Calculated properties

PET-OMat-S (machine-learned potential) predicts that ZrIrZn5 (space group P4/mmm, #123) has a lowest ω_opt(Γ) (< 0 if imaginary) of 59.28 cm⁻¹.

GFN1-xTB (tight binding) predicts that Ti4AlN3 (space group P6_3/mmc, #194) (under +1.8% shear between [1-100] and [11-20]) has a strain energy per atom of 0.978 meV atom⁻¹ and a shear stress σs of 1.741 GPa.

HSE12s predicts that PdAu (space group Pm-3m, #221) has a computed bandgap of 0.00 eV.

MACE-MPA-0 (machine-learned potential) gives RbCoO6Br (space group P312) a c44 of 12.81 GPa, a Voigt-Reuss-Hill Poisson ratio ν_VRH of 0.324, a polycrystalline longitudinal elastic wave velocity vl of 4.815 km s⁻¹, a polycrystalline transverse sound velocity of 2.457 km s⁻¹ and a ΘD (elastic) of 334.2 K.

PBEsol+DMFT predicts that MnCoBi3 (space group Cmmm, #65) has a computed bandgap of 0.00 eV.

GAM predicts that YLu3Cu4C4 (space group Cmmm, #65) has a computed bandgap of 0.00 eV.

rev-vdW-DF2 gives CaS2C2O6F6 (space group R-3) a conduction-band effective mass of 0.90 m_e.

MACE-MPA-0 (machine-learned potential) gives Ag7Ni3 (space group C2/m, #12) a volume per atom of 15.9 Å3/atom.

HSE06 gives RbLiMoO4 (space group P31c, #159) (ε_biax = +1% in the (0001) plane) a computed lowest direct bandgap of 6.259 eV, a strain energy per atom of 0.281 meV atom⁻¹ and a mean in-plane stress σ∥ (positive = tensile) of 0.433 GPa.

TASK predicts that C6H11NO2 (space group Pna21) (at 6 GPa) has a computed lowest direct bandgap of 5.754 eV.

PBEsol predicts that NaBe4P3 (space group R-3m, #166) has a conduction-band effective mass of 0.35 m_e.

HSEsol predicts that PdAu2AgIn2 (space group R3m) has an electronic DOS in a window of about ±0.2 eV centered on the Fermi energy of 0.340 states/eV per atom.

r2SCAN+rVV10 predicts that MoPt2Se5Te (space group Cm, #8) (-0.75% [010] uniaxial strain) has a lattice parameter a of 6.178 Å, a lattice parameter b of 11.05 Å, a c of 6.441 Å, a theoretical density of 8.046 g/cc, a mean NN distance of 2.482 Å and a smallest first-neighbour distance of molybdenum of 2.386 Å.

HSE06@PBE gives Sn2Pb2GeSTe4 (space group Imm2, #44) (ε_biax = -1% in the (001) plane) a computed lowest direct bandgap of 0.927 eV.

PBEsol predicts that FeAlGe (space group I4mm, #107) has a computed bandgap of 0.00 eV.

HSE06 predicts that TaHg3 (space group P-6m2, #187) has a computed bandgap of 0.00 eV.

LDA gives MgSn3 (space group Pm-3m) (remark: doubtful) an average Fermi velocity of 8.301 10⁵ m/s.

PET-MAD-S 1.6 (machine-learned potential) gives InBPSb (space group P2221) (remark: doubtful: it relaxed to a cell whose proportions differ from the given one's by over 8%; without LO-TO splitting) a highest-frequency Γ mode without LO–TO splitting of 692 cm⁻¹.

r2SCAN gives VIr4Fe3 (space group I4/mmm, #139) (remark: not the ground state; doubtful) a formation enthalpy of -0.23 eV atom⁻¹.

WC predicts that SrGaSiH (space group P3m1, #156) (ε_biax = +1.2% in the (10-10) plane) has a computed bandgap of 0.35 eV.

PBEsol predicts that BaLa2O4 (space group Cmcm, #63) (+1.5% [100] uniaxial strain) has a volume per atom of 18.0 Å3/atom.

PBEsol0 gives In3Ga3PSb5 (space group Pm, #6) a computed bandgap of 1.07 eV.

PET-OMAD-S (machine-learned potential) gives ZnTe (space group P63mc) (started as P63mc (form 2)) a volume per atom of 28.0 Å3/atom. Experimentally, ZnTe (F-43m) has a volume of 28.22 Å³/atom (diffraction).

r2SCAN predicts that Ag7Cu (space group Fm-3m, #225) has an electronic DOS in a window of about ±0.2 eV centered on the Fermi energy of 0.277 states/eV per atom, a shear modulus (VRH average) of 38.54 GPa, a modulus of elasticity (Hill average) of 103.4 GPa, a c11 of 136.8 GPa, a c12 of 95.35 GPa and a c44 of 58.34 GPa.